Calculated properties

Q: What does PET-OMAD-S (machine-learned potential) give for ordered BeZn$_{0.5}$Hg$_{0.5}$S$_2$ (P$\bar{4}$2m) (biaxially strained by -0.5% in the (001) plane)?
A: The mean atomic volume is 17.7 A^3/atom.

Task: estimate the HISS result for Mn1 Pt5 (Cmmm) (biaxially strained by -2% in the (010) plane).
Answer: density of states N(E) averaged over approximately E$_F$ ± 0.2 eV 0.338 states/eV per atom, electron spin polarization in an energy window around E$_F$ -2.95 %, maximum local spin moment 4.404 μ_B, total energy per atom referenced to zero strain 10.62 meV atom⁻¹ and mean in-plane stress σ$_∥$ (positive = tensile) -6.290 GPa

Q: What does evGW0@r2SCAN give for Ruddlesden-Popper dibarium stannate (+4.5% [100] uniaxial strain)?
A: The theoretical band gap is 4.62 eV.

Task: estimate the DFT-r2SCAN result for Ag2 I4 Se1 (I4/m) (in the unit cell of Ag$_2$TeI$_4$) (remark: without LO-TO splitting).
Answer: highest phonon wavenumber at q = 0 (without LO–TO splitting) 135 cm⁻¹

Q: What does DFT-r2SCAN give for hcp iridium (biaxially strained by +3.6% in the (11$\bar{2}$0) plane)?
A: The mean atomic volume is 15.0 A^3/atom.
In the lab, unstrained Ir (Fm-3m) shows a volume of 14.15 Å³/atom (diffraction).

Q: What does DFT-HSE06 give for Fe3 Pd2 Pt1 (Cmmm) (remark: doubtful: it relaxed to a cell whose proportions differ from the given one's by over 8%)?
A: The density of states N(E) averaged over approximately E$_F$ ± 0.2 eV is 0.319 states/eV per atom, the electron spin polarization in an energy window around E$_F$ is -42.88 % and the maximum local spin moment is 3.600 μ_B.

Task: estimate the DFT-PBEsol result for strontium dioxide (Immm).
Answer: mean atomic volume 14.9 A^3/atom
Measurements on SrO2 (I4/mmm) find a volume of 13.76 Å³/atom (diffraction).

Q: What does HSEsol give for Lu1 O4 W1 (P2/c)?
A: The mean atomic volume is 11.5 A^3/atom.

Q: What does PET-OMAD-S (machine-learned potential) give for As4 In7 P2 Sb1 (R3m)?
A: The C$_{44}$ is 22.03 GPa, the Hill-averaged Poisson ratio is 0.302, the empirically estimated Vickers hardness is 3.699 GPa, the longitudinal sound velocity v$_l$ (polycrystalline) is 4.000 km s⁻¹, the isotropic aggregate V$_S$ is 2.129 km s⁻¹ and the θ$_D$^el is 232.5 K.

Task: estimate the DFT-r2SCAN result for C4 Mo3 Zr3 (C2).
Answer: density of states N(E) averaged over approximately E$_F$ ± 0.2 eV 0.509 states/eV per atom

Q: What does DFT-HSE06 give for Ag2 Ba1 Sn2 (I4/mmm) (biaxially strained by -0.75% in the (100) plane)?
A: The density of states N(E) averaged over approximately E$_F$ ± 0.2 eV is 0.336 states/eV per atom, the total energy per atom referenced to zero strain is 1.006 meV atom⁻¹ and the mean in-plane stress σ$_∥$ (positive = tensile) is -0.802 GPa.

Task: estimate the DFT-HSE06 result for As3 B2 Ga1 In1 Sb1 (Cm) (remark: doubtful).
Answer: theoretical band gap 0.28 eV